DFT results

## FeCo3 in Pm-3m
DFT (r2SCAN) results
volume: 11.0 Å³ per atom

## 1T-HfS2 in P-3m1
PBE+D3(BJ) results
volume: 21.5 Å³ per atom

## CdHg4S5 in F222
DFT (PBE) results
volume: 26.8 Å³ per atom

## scheelite-type yttrium vanadate
DFT (PBE) results
volume: 12.1 Å³ per atom
experiment: YVO4 (I41/amd): volume 13.28 Å³/atom (diffraction)

## SnGeN2 in Ima2
DFT-LDA results
volume: 13.5 Å³ per atom

## ordered Mg₀.₂₅Cd₀.₂₅Zn₀.₅S in No. 8
DFT (PBEsol) results
volume: 21.4 Å³ per atom

## CdCoC₂O₆ in No. 148
PET-OMat-S (machine-learned potential) results
volume: 10.8 Å³ per atom

## δ-hafnium(III) nitride
MS2 results
volume: 11.3 Å³ per atom
experiment: volume 11.53 Å³/atom (diffraction)

## Mn₂FeCoPd₂Ni₁₀ in No. 139
PET-OMat-S (machine-learned potential) results
volume: 11.8 Å³ per atom

## Si₄GeC₃ in No. 215
DFT (PBEsol) results
volume: 12.7 Å³ per atom

## zinc-blende InSb in F-43m
revTPSS results
volume: 35.2 Å³ per atom
experiment: volume 33.85 Å³/atom (diffraction)

## Nb₂Cd₃P₄ in No. 215
DFT (PBEsol) results
volume: 21.5 Å³ per atom

## germanium-I
GFN1-xTB (tight binding) results
volume: 24.4 Å³ per atom
experiment: volume 22.64 Å³/atom (298 K, diffraction)

## Li₄MgHg₂Ge in No. 160
PET-MAD-S 1.6 (machine-learned potential) results
volume: 17.6 Å³ per atom

## ordered CsIn₀.₅Al₀.₅Br₂Cl in No. 139
SevenNet-0+D3(BJ) (machine-learned potential) results
volume: 33.9 Å³ per atom

## BiSbTe₃ in No. 10
PBE+D3(BJ) results
volume: 32.7 Å³ per atom

## HfNbGe₂O₈ in No. 89
MACE-MPA-0 (machine-learned potential) results
volume: 10.3 Å³ per atom

## ordered AlP₀.₂₅As₀.₇₅ in No. 25
DFT (PBEsol) results
volume: 22.5 Å³ per atom

## AlGa3P4 in P-43m
r2SCAN+D3(BJ) results
volume: 20.3 Å³ per atom

## KNi₂Se₂ in No. 139
DFT (PBEsol) results
volume: 19.2 Å³ per atom
experiment: volume 20.49 Å³/atom (diffraction)

## tavorite-type FeSO₄F in No. 15
DFT (r2SCAN) results
remark: not the ground state
volume: 11.9 Å³ per atom

## Bi2O2Se in I4/mmm
PET-OMat-S (machine-learned potential) results
volume: 19.1 Å³ per atom
experiment: volume 18.49 Å³/atom (diffraction)

## FeCo₂Ni₂ in No. 12
MACE-MPA-0 (machine-learned potential) results
volume: 11.1 Å³ per atom

## ordered Ga₀.₅Al₀.₅P in No. 156
DFT (PBEsol) results
volume: 20.3 Å³ per atom